Within DFT-r2SCAN, a two-dimensional crystal of Sb4S3Se3 (biaxial in-plane strain ε = +2%) (remark: doubtful) is found to have an E_vac − E_CBM of 4.70 eV.
tin(IV) sulfide (SnS2) (Fd-3m) was studied in DFT-r2SCAN, where its mean atomic volume equals 23.7 Å³ per atom.
Within DFT-PBE, In3GaO6 (R32) (38% unlike-species pairs, R32 ordering) is found to have a volumetric mass density of 6.868 g cm⁻³, an average nearest-neighbor distance of 2.074 Å, an a-axis lattice constant of 5.440 Å and a c-axis length of 28.88 Å.
Within SevenNet-0 (machine-learned potential), Pt4Ni4GeSi7 (Pm) is found to have an isotropic shear modulus μ (Hill approximation) of 36.24 GPa and a Hill-averaged Young's modulus of 101.2 GPa.
Within RPBE, C15 NbCo2 (Fd-3m) (+2% biaxial strain in the (001) plane) is found to have a calculated electronic band gap of 0.00 eV. In the lab, unstrained NbCo2 (MgCu2 type, Fd-3m) shows a band gap of 0 eV (a metal, no gap).
Within SevenNet-0+D3(BJ) (machine-learned potential), InGaSeTe (R3m) is found to have a mean atomic volume of 29.3 Å³ per atom.
Within DFT-PBE, B2 ScRu (Pm-3m) (at 8 GPa) is found to have a mean atomic volume of 15.7 Å³ per atom. Experiment gives ScRu (Pm-3m) at ambient pressure a volume of 16.43 Å³/atom (diffraction).
Within HSE06@PBE, Zr3Si3N8 (R3) (+1.6% uniaxial strain along [0001]) is found to have a calculated electronic band gap of 3.78 eV.